Simulation summary

InGa5As3Sb3 (space group P3m1) was studied in r2SCAN50, where its theoretical band gap equals 2.37 eV.
Ti3V3C5N (space group P4/mmm) was studied in HSE, where its volume per atom equals 9.2 Å³/atom.
Within GGA-PBEsol, Cs2TiIBr4Cl (space group I4mm) is found to have a hole conductivity effective mass (directional harmonic mean) of 0.761 m0, an isotropic shear modulus μ (Hill approximation) of 5.87 GPa, a Young's modulus (Voigt–Reuss–Hill average) of 14.90 GPa, a highest zone-center phonon frequency of the computed cell of 317.6 1/cm, an energy of mixing ΔE_mix (reference states: Cs2TiBr4Cl2 and Cs2TiI2Br4, both in space group I4/mmm) of 3.083 meV atom⁻¹ and a polycrystalline Poisson's ratio ν (Hill average) of 0.269.
As measured, PdGa (P213) has a formation enthalpy of -143.2 kJ/mol (powder, direct synthesis calorimetry). Within rSCAN, PdGa (space group P213) (remark: doubtful: it includes the strain energy of another functional's geometry) is found to have an enthalpy of formation of -0.67 eV per atom.
Ga4BAs3Sb2 (space group Cm) was studied in r²SCAN, where its unit-cell parameter a equals 13.32 Å, its cell length b equals 4.007 Å, its cell length c equals 9.819 Å, its ρ equals 5.501 g cm⁻³, its average nearest-neighbor distance ⟨dNN⟩ equals 2.354 Å and its lattice parameter β (conventional cell) equals 119.1 °.
Rb2KInIBr3 (space group Pm) was studied in GGA-PBEsol, where its mean clamped-ion dielectric constant equals 3.284 and its mean long-wavelength refractive index equals 1.812.
LaYHgZn (space group F-43m) was studied in PET-OMat-S (machine-learned potential), where its volume per atom equals 26.7 Å³/atom.
Sc2PBi (space group P63/mmc) was studied in GGA-PBEsol, where its frequency of the lowest Γ-point optical mode (negative values denote imaginary frequencies) equals 51.72 1/cm.
Within r²SCAN, ZrAl3-type Pd3In (+2% (100) biaxial strain, out-of-plane dimension fixed) (remark: without LO-TO splitting) is found to have a highest-frequency Γ mode without LO–TO splitting of 179 1/cm.
GaB2 (space group P6/mmm) (on the lattice of AlB2) was studied in PBEsol+SOC, where its theoretical band gap equals 0.00 eV.
Within PET-MAD-S 1.6 (machine-learned potential), CuAl2-type Ta2Ni (space group I4/mcm) (+3% biaxial strain in the (001) plane, other dimensions held) (remark: without LO-TO splitting) is found to have a highest-frequency Γ mode without LO–TO splitting of 305 1/cm.
Cs4Br3I (space group Cmmm) was studied in r²SCAN, where its theoretical min. direct gap equals 4.554 eV.